Calculated properties

| Compound | Symmetry | Case | Method | Remark | Result | experiment |
|---|---|---|---|---|---|---|
| Ti2WMoSi4 | Pm | +3% biaxial strain in the (001) plane | WC | - | density of states within about 0.2 eV of the Fermi level 0.446 states/eV per atom | - |
| Co<sub>2</sub>NiSn<sub>6</sub> | P-3m1, No. 164 | - | MS2 | - | density of states within about 0.2 eV of the Fermi level 0.354 states/eV per atom | - |
| beta-GaHO<sub>2</sub> | - | - | DFT-PBEsol | - | formation energy -1.7 eV per atom | GaHO2 (Pnma): formation enthalpy = -705.1 kJ/mol (powder, from solubility measurements and heat-capacity entropy) |
| RuIn3 | P42/mnm | +2.4% biaxial strain in the (001) plane | DFT-PBEsol | - | volume 22 Å³ per atom | - |
| F<sub>2</sub>HLi | R-3m, No. 166 | -2% biaxial strain in the (0001) plane | DFT-PBE | - | volume 8 Å³ per atom | - |
| ordered Mg<sub>0.75</sub>Zn<sub>0.25</sub>O | P3m1, No. 156 | - | rigid-ion Morse (force field) | - | volume 12 Å³ per atom | - |
| CdScS2Cl | P2/m | - | DFT-PBE | - | theoretical smallest direct gap 1.208 eV | - |
| F<sub>4</sub>GaRb | I-4m2, No. 119 | - | PET-MAD-S 1.6 (machine-learned potential) | - | shear modulus (Hill average) 11.73 GPa; Young's modulus (Hill average) 30.31 GPa; elastic constant C11 47.52 GPa; elastic constant C12 13.60 GPa; elastic constant C13 16.67 GPa; elastic constant C33 32.09 GPa | - |
| HgLi<sub>3</sub> | Pm-3m, No. 221 | - | DFT-PBE | - | density of states within about 0.2 eV of the Fermi level 0.366 states/eV per atom; mean Fermi velocity 8.260 10⁵ m/s | - |
| BiCd<sub>2</sub>Cl | R3m, No. 160 | - | r2SCAN+D4 | - | theoretical band gap 0.0 eV | - |
| ordered BaZr<sub>0.5</sub>Ti<sub>0.5</sub>O<sub>3</sub> | Fm-3m, No. 225 | +1% uniaxial strain along [110] | rigid-ion Morse (force field) | - | volume 14 Å³ per atom | - |
| hexagonal silver nickelate | P6<sub>3</sub>/mmc, No. 194 | - | DFT-PBEsol | - | volume 11 Å³ per atom | AgNiO2 (R-3m): volume = 11.45 Å³/atom (diffraction) |
| spinel ZnFe2O4 | Fd-3m | spins ferromagnetic | DFT-r2SCAN | doubtful | magnetic moment 1.4 μB per atom | - |
| L12 AuCu3 | Pm-3m | +1% uniaxial strain along [001] | AM05 | - | density of states within about 0.2 eV of the Fermi level 0.289 states/eV per atom; mean Fermi velocity 8.796 10⁵ m/s; energy relative to the unstrained cell 0.133 meV/atom; uniaxial stress, positive in tension 0.733 GPa | - |
| D023 hafnium trialuminide | - | +2% uniaxial strain along [001], other dimensions held | DFT (LDA) | - | density of states within about 0.2 eV of the Fermi level 0.269 states/eV per atom | - |
| NaLiC2 | Imm2 | +3% biaxial strain in the (010) plane, other dimensions held | DFT-PBE | - | lowest optical phonon at the zone centre (negative if imaginary) 167.3 cm⁻¹ | - |